Simulation summary

Q: What does hybrid DFT (HSE06) give for the lanthanum copper silicide LaCuSi in #194 ([11-20] axis strained uniaxially by -4.5%)?
A: The volume is 21.2 Å³ per atom.
In the lab, unstrained LaCuSi (P63/mmc) shows a volume of 21.41 Å³/atom (diffraction).

Q: What does DFT (r2SCAN) give for ZnSnSb2 (zinc tin antimonide) in #160?
A: The volume is 31.5 Å³ per atom.

Q: What does DFT (r2SCAN) give for NiSn in P213?
A: The volume is 16.1 Å³ per atom.
In experiments on NiSn (P63/mmc), the volume is 18.18 Å³/atom (diffraction).

Task: estimate the DFT (PBEsol) result for ordered Sr0.25Ca0.75O2 in #3.
Answer: volume 13.0 Å³ per atom

Q: What does rVV10 give for TiF (titanium monofluoride) in #166 (6 GPa)?
A: The volume is 12.5 Å³ per atom.

Task: estimate the HSE06+D3(BJ) result for Se4I4Br3Cl in #1.
Answer: volume 34.7 Å³ per atom

Q: What does DFT (r2SCAN) give for the barium silver gold arsenide Ba2AgAu4As3 in #115?
A: The volume is 23.4 Å³ per atom.

Q: What does r2SCAN+rVV10 give for PbTiS2Se2 in #156?
A: The volume is 23.5 Å³ per atom.

Q: What does MS1 give for Cs2TiBr4Cl2 in #139?
A: The volume is 35.9 Å³ per atom.

Q: What does hybrid DFT (HSE06) give for the magnesium bismuth nitride Mg6Bi2N in #225?
A: The volume is 20.5 Å³ per atom.

Q: What does GFN1-xTB (tight binding) give for bct silicon in #139?
A: The volume is 23.1 Å³ per atom.
When Si (Fd-3m) is measured, the volume is 20.02 Å³/atom (diffraction).

Task: estimate the EAM (force field) result for intermetallic ZrPd5 in #65.
Answer: volume 16.3 Å³ per atom

Task: estimate the DFT (PBEsol) result for Sb2CrO2Te3 in #139.
Answer: volume 20.6 Å³ per atom

Q: What does SOGGA give for MgO2 in Pa-3?
A: The volume is 9.4 Å³ per atom.

Q: What does PET-MAD-S 1.6 (machine-learned potential) give for intermetallic HfTi2Sn in #47?
A: The volume is 19.4 Å³ per atom.

Task: estimate the DFT (r2SCAN) result for intermetallic Rh2CuAl in #123.
Answer: volume 12.9 Å³ per atom

Q: What does hybrid DFT (HSE06) give for intermetallic TaRh2Al in #123?
A: The volume is 14.3 Å³ per atom.

Task: estimate the hybrid DFT (HSE06) result for Ba2Ag2SeTeF2 in #99 (+1.5% biaxial strain parallel to (100)).
Answer: volume 24.4 Å³ per atom

Task: estimate the r2SCAN+rVV10 result for BiScSeTe2 in #166.
Answer: volume 30.6 Å³ per atom

Task: estimate the r2SCAN+SOC result for MnP-type palladium monosilicide in #62 (-2% biaxial strain parallel to (001)).
Answer: volume 14.5 Å³ per atom
Measurements on unstrained PdSi (Pnma) find a volume of 14.51 Å³/atom (diffraction).

Task: estimate the PET-OMat-S (machine-learned potential) result for Zn5SeTe4 in I-4m2.
Answer: volume 28.3 Å³ per atom

Q: What does DFT (r2SCAN) give for SmAs2O4Br in P4/mmm?
A: The volume is 15.0 Å³ per atom.

Task: estimate the DFT (r2SCAN) result for the rubidium scandium gallium bromide Rb2ScGaBr6 in #148.
Answer: volume 34.7 Å³ per atom

Task: estimate the DFT (PBEsol) result for the barium hafnium selenide Ba2HfSe4 in #139 (+0.5% biaxial strain parallel to (001)).
Answer: volume 30.5 Å³ per atom

Q: What does hybrid DFT (HSE06) give for CdMg4O5 in I-4m2?
A: The volume is 12.7 Å³ per atom.

Q: What does r2SCAN+SOC give for TiMoCAs in #186?
A: The volume is 13.2 Å³ per atom.

Task: estimate the BLYP result for Rb4AgH5 in R-3m.
Answer: volume 24.0 Å³ per atom

Q: What does SevenNet-0 (machine-learned potential) give for Hg2SnGeAs4 in #82?
A: The volume is 28.5 Å³ per atom.

Task: estimate the PET-OMat-S (machine-learned potential) result for the cobalt indium silicide CoInSi in #11 (+1% biaxial strain parallel to (010)).
Answer: volume 16.0 Å³ per atom

Q: What does DFT (r2SCAN) give for the barium tin oxide Ba3SnO in #74?
A: The volume is 32.7 Å³ per atom.
In experiments on Ba3SnO (Pm-3m), the volume is 32.34 Å³/atom (diffraction).

Q: What does DFT (r2SCAN) give for MgHgSe2 in Pmn21?
A: The volume is 25.7 Å³ per atom.

Q: What does HSE06+D3(BJ) give for Hf2ZrSeTe5 in #156 (6 GPa)?
A: The volume is 24.3 Å³ per atom.